{"formula": "Ga3Al3AsP5", "sg": "P1", "xc": "PET-OMat-S (machine-learned potential)", "formation energy [eV per atom]": -0.50}
{"formula": "W6Co6B", "sg": "#227", "xc": "DFT-PBE", "formation energy [eV per atom]": -0.07}
{"formula": "Ti4PdPt3Ge4", "sg": "#215", "xc": "PET-MAD-S 1.6 (machine-learned potential)", "formation energy [eV per atom]": -0.88}
{"formula": "Co3PtSi4", "sg": "R3", "xc": "DFT-PBEsol", "formation energy [eV per atom]": -0.62}
{"formula": "InSbSTe2", "sg": "R3m", "xc": "revTPSS", "remark": "doubtful: it includes the strain energy of another functional's geometry", "formation energy [eV per atom]": -0.05}
{"formula": "Ni4SiGe3", "sg": "#107", "xc": "DFT-PBE", "formation energy [eV per atom]": -0.26}
{"formula": "LiAlO2", "sg": "P41212", "xc": "DFT (LDA)", "remark": "doubtful: it includes the strain energy of another functional's geometry", "formation energy [eV per atom]": -2.98, "observed": "formation enthalpy -1190 kJ/mol (298 K, Kubaschewski's thermochemical tables)"}
{"formula": "TiGe", "sg": "#166", "xc": "DFT (LDA)", "remark": "doubtful: it includes the strain energy of another functional's geometry", "formation energy [eV per atom]": 0.29}
{"formula": "Mg2Zn2S3Se", "sg": "Pm", "xc": "PET-OMAD-S+D3(BJ) (machine-learned potential)", "formation energy [eV per atom]": -1.07}
{"formula": "Sr2Mg2NiF10", "sg": "#12", "xc": "PBE+U", "formation energy [eV per atom]": -3.66}
{"formula": "IrRu3Si4", "sg": "Pm", "xc": "DFT-r2SCAN", "remark": "doubtful: it includes the strain energy of another functional's geometry", "formation energy [eV per atom]": -0.64}
{"formula": "MgScGaO4", "sg": "#160", "xc": "DFT-PBEsol", "formation energy [eV per atom]": -2.79}
{"formula": "TaPtSe4", "sg": "#10", "xc": "PBE+D3(BJ)", "formation energy [eV per atom]": -0.44}
{"formula": "Ni4AgCuSn2", "sg": "#160", "xc": "DFT-r2SCAN", "remark": "doubtful: it includes the strain energy of another functional's geometry", "formation energy [eV per atom]": 0.06}
{"formula": "LiCu", "sg": "#166", "xc": "PET-MAD-S 1.6 (machine-learned potential)", "formation energy [eV per atom]": 0.02}
{"formula": "SnZn4S5", "sg": "I-4m2", "xc": "PET-MAD-S 1.6 (machine-learned potential)", "formation energy [eV per atom]": -0.80}